DFT results

HfZrVN3 [P3m1]; DFT-r2SCAN (remark: doubtful); cell volume per atom 10.8 Å3/atom
double perovskite Ba2NiMoO6; DFT-r2SCAN; net magnetic moment μ 0.00 μB/atom
CrNbN2 [P4/mmm], uniaxially strained by -0.8% along [001]; MACE-MPA-0 (machine-learned potential); energy relative to the unstrained structure 0.839 meV per atom; uniaxial tensile stress (negative in compression) -3.406 GPa
Ga2Al5As7 [C2], +1.5% biaxial strain in the (100) plane; PBE0@PBE; theoretical minimum direct band gap 2.660 eV
BaSrHfTiO6 [Cm], uniaxially strained by +1% along [001]; DFT-r2SCAN; cell volume per atom 13.3 Å3/atom
Ba2ZrTiO6 [Fm-3m], uniaxially strained by -3.6% along [001]; DFT-HSE06; theoretical electronic band gap 3.84 eV; vs expt.: unstrained Ba2ZrTiO6 (alloy, Pm-3m): band gap = 3.3 eV (diffuse reflectance)
RbCaInP2 [P-4m2], (001) in-plane biaxial strain of +2.4%; DFT-PBEsol; theoretical electronic band gap 0.70 eV
GaSb [P63/mmc]; PET-OMat-S (machine-learned potential); cell volume per atom 24.5 Å3/atom
ordered Cd0.2Hg0.8S [I-4m2], +4.5% uniaxial deformation along [110], cell otherwise fixed; DFT-PBE; energy relative to the unstrained structure 9.770 meV per atom; uniaxial tensile stress (negative in compression) 2.654 GPa
Ta2NbC3 [Immm], keeping the Ta2VC3 lattice; DFT-PBEsol; theoretical electronic band gap 0.00 eV
PtNiGeSi [Pmn21]; DFT-PBEsol; unit-cell edge length a 3.494 Å; lattice parameter b 5.515 Å; cell length c 5.849 Å; density 10.45 g/cm3; mean nearest-neighbour distance 2.399 Å
Ru5Cu2Al7 [P4/mmm]; DFT-PBEsol; theoretical electronic band gap 0.00 eV
Pb2ZrTiO6 [P4mm], (001) in-plane biaxial strain of +2.4%; DFT-PBEsol; wavenumber of the lowest-lying optical phonon at the Brillouin zone centre (negative if imaginary) -159.4 1/cm
HfPtS4 [P2/m], (001) in-plane biaxial strain of -0.8%; PBE+D3(BJ); unit-cell edge length a 5.590 Å; lattice parameter b 3.567 Å; cell length c 5.904 Å; density 7.084 g/cm3; mean nearest-neighbour distance 2.442 Å; shortest S–neighbor distance in the first coordination shell 2.413 Å
GeO2 [I41/amd]; DFT (LDA); wavenumber of the lowest-lying optical phonon at the Brillouin zone centre (negative if imaginary) 201.1 1/cm
TiSeTe [P-6m2], on the lattice of MoSeTe; DFT (LDA); DOS within ~0.2 eV of E_F 0.708 states/eV per atom
ordered InSb0.5As0.5 [I212121]; DFT-PBE; relative energy vs. the P-4m2 ordering with 33% heteroatomic pairs -4.062 meV per atom
SbTe [P63/mmc], starting model isostructural with NiAs; PW91 (remark: doubtful: it includes the strain energy of another functional's geometry); relative energy vs. the P-3m1 polymorph 196.7 meV per atom
Sr2PbRuO6 [P4/mmm]; DFT-HSE06; theoretical electronic band gap 0.00 eV
BiSeI [Pnma], uniaxially strained by +0.8% along [010]; PBE+D3(BJ); theoretical electronic band gap 1.44 eV; vs expt.: unstrained BiSeI (SbSI type, Pnma): band gap = 1.32 eV
ordered Mg0.875Zn0.125O [Cmmm]; DFT (LDA); reciprocal of the direction-averaged inverse hole effective mass 1.775 m₀
w-BN [P63mc], -2% biaxial strain in the (10-10) plane; DFT-PBEsol; energy relative to the unstrained structure 16.39 meV per atom; mean in-plane stress (negative in compression) -22.63 GPa
PbWO5 [Pm]; PET-MAD-S 1.6 (machine-learned potential); cell volume per atom 13.8 Å3/atom
Na2NiAs2 [Cmcm]; PET-OMat-S (machine-learned potential) (remark: without LO-TO splitting); maximum zone-center phonon frequency (no LO-TO splitting) 332 1/cm
Zn2NBr [P3m1]; PBE+D3(BJ); bulk elastic modulus 48 GPa
NbTaCSi [R3m]; MACE-MPA-0 (machine-learned potential) (remark: without LO-TO splitting); maximum zone-center phonon frequency (no LO-TO splitting) 553 1/cm
LiAlPtSn [F-43m], keeping the LiMgPtSn lattice; MACE-MPA-0 (machine-learned potential); bulk elastic modulus 76 GPa
SnGeSeTe [P4/mmm]; DFT (LDA); bulk elastic modulus 58 GPa
Ni2Cu3 [R-3m], uniaxially strained by +3% along [0001]; DFT-PBEsol (remark: doubtful); net magnetic moment μ 0.00 μB/atom
Ga2SeS [P-6m2]; DFT (LDA); cell volume per atom 22.2 Å3/atom
SrGa2 [P6/mmm]; DFT-PBEsol; C13 21.96 GPa; C33 66.42 GPa; C44 29.34 GPa; temperature of fusion (T_fus) 1201 K; polycrystalline Poisson's ratio ν (Hill average) 0.206; polycrystalline longitudinal sound velocity 4.291 km/s; vs expt.: melting point = 1316 K (polycrystal, DSC in sealed Nb ampoule)
Sc5InN6 [Cmmm], (001) in-plane biaxial strain of -3%; DFT-PBEsol; longest center-to-vertex distance in the Sc coordination polyhedron 2.293 Å; strain along the (001) plane normal 1.951 %